Calculated properties

formula  space group  case  experiment  theory  atomic volume [Å3/atom]
hexagonal ZrO  P-62m  -  ZrO (Fm-3m): volume 12.33 Å³/atom (diffraction)  r2SCAN  12.9
K2MgZnSTe2  Cm  -  -  r2SCAN  30.8
MoGaO₄F  #129  at 12 GPa  -  HSE06  12.0
In₄Al₂As₃Bi₃  #156  -  -  r2SCAN  31.2